Calculated properties

r2SCAN predicts that BaH₂P₂O₆·2H₂O (No. 20) has an electron mass (along b) of 0.73 m_e, an electron mass (along c) of 1.0 m_e and an electron mass (along a) of 1.3 m_e.
r2SCAN predicts that Ca2Ni3Ga4 (Fmmm) has an interband ε2 (3 eV) of 11 and an interband ε2 (5 eV) of 5.1.
r2SCAN predicts that Ba2PtTiO6 (Fm-3m) has an electrons per atom (filled shells, O 2p) of 5.1 and a band centre from the valence band top (filled shells, O 2p) of -2.90 eV.
r2SCAN predicts that CaTiSi₂O₇ (No. 5) has an electrons per atom (filled shells, Ti 3d) of 1.9, a band centre from the valence band top (filled shells, Ti 3d) of -3.35 eV, an electrons per atom (filled shells, Si 3p) of 0.9, a band centre from the valence band top (filled shells, Si 3p) of -4.20 eV, an electrons per atom (filled shells, O 2p) of 5.1 and a band centre from the valence band top (filled shells, O 2p) of -2.52 eV.
r²SCAN+rVV10 predicts that Sn₄As₂P (No. 121) has a field gradient Vzz (Sn) of -4.21 ×10²¹ V/m², a field gradient's asymmetry (Sn) of 0.35, a field gradient Vzz (As) of 5.25 ×10²¹ V/m², a field gradient's asymmetry (As) of 0.00, a quadrupole coupling size (As) of 39.5 MHz and a highest NQR line (As) of 19.8 MHz.
r²SCAN+U predicts that Sr₂NiIrO₆ (No. 1) has a mean Bader charge (Sr) of 1.64 e, a mean Bader charge (Ni) of 1.41 e, a mean Bader charge (Ir) of 2.24 e and a mean Bader charge (O) of -1.15 e.
r²SCAN+rVV10 predicts that ordered AgInSe₀.₅S₁.₅ (No. 5) has an elastic constant (C44) of 17.9 GPa, an elastic constant (C55) of 11.5 GPa, an elastic constant (C66) of 20.0 GPa, an elastic constant (C15) of -7.1 GPa, an elastic constant (C25) of -0.7 GPa and an elastic constant (C35) of 3.6 GPa.
r2SCAN gives MoCoAs (No. 62) a net magnetic moment of 0.02 μB per atom.
r2SCAN predicts that Sr₂Ag₃Al (No. 8) has an elastic constant (C11) of 64.9 GPa, an elastic constant (C12) of 37.5 GPa, an elastic constant (C13) of 25.9 GPa, an elastic constant (C22) of 73.7 GPa, an elastic constant (C23) of 38.9 GPa and an elastic constant (C33) of 66.5 GPa.
r2SCAN gives GdMn₂Ge₂ (No. 139) a largest spin moment within a sphere of 7.16 μB. Experiment gives it an ordered moment of 7 μB (polycrystal, for Gd, 5 K, hot-neutron powder diffraction).
HSE06 predicts that Ra3P6O6N8 (P-3) has a calculated band gap of 5.88 eV.
r2SCAN gives ordered Ta₁.₅Nb₁.₅Sb (No. 25) a nearest neighbours (Nb–Nb) of 2.63 Å, a nearest neighbours (Ta–Nb) of 2.63 Å, a nearest neighbours (Ta–Ta) of 2.64 Å, a nearest neighbours (Nb–Sb) of 2.94 Å and a nearest neighbours (Ta–Sb) of 2.94 Å.
r²SCAN+rVV10 shifted to the HSE06 gap gives Cs2SnSb2 (Ibam) a calculated onset above band gap of 0.27 eV, an onset of direct absorption at 10 per μm of 1.73 eV, a direct absorption at 589 nm of 5.8 per μm and an efficiency of an ideal solar cell 0.5 μm thick by direct absorption of 25.1 %.
r2SCAN gives MgPt₅As (No. 123) a plasma frequency of 4.16 eV, a rms Fermi velocity of 5.23 ×10⁵ m/s, a resistivity times mean free path of 16.9 ×10⁻¹⁶ Ω m², a lowest plasma frequency of 3.81 eV, a highest plasma frequency of 4.32 eV and a resistivity times mean free path along best axis of 16.2 ×10⁻¹⁶ Ω m².
r2SCAN gives Cu2Si2As3P (C2) a permittivity at 633 nm (ε1) of 0.65 and a permittivity at 633 nm (ε2) of 3.1.
r²SCAN+rVV10 predicts that CsRb₂Ge₂Cl₇ (No. 12) has a field gradient Vzz (Cs) of 2.37 ×10²¹ V/m², a field gradient's asymmetry (Cs) of 0.10, a quadrupole coupling size (Cs) of 0.197 MHz, a highest NQR line (Cs) of 0.042 MHz, a field gradient Vzz (Rb) of -1.86 ×10²¹ V/m² and a field gradient's asymmetry (Rb) of 0.04.